Computed values

tetragonal BePbF4 [#121] by r²SCAN+rVV10 -> volume 13.7 Å³/atom; vs expt.: BePbF4 (Pnma): volume = 12.91 Å³/atom (diffraction)
Lu3Sn2Ge3 [Cmcm] by r²SCAN+rVV10 -> volume 21.8 Å³/atom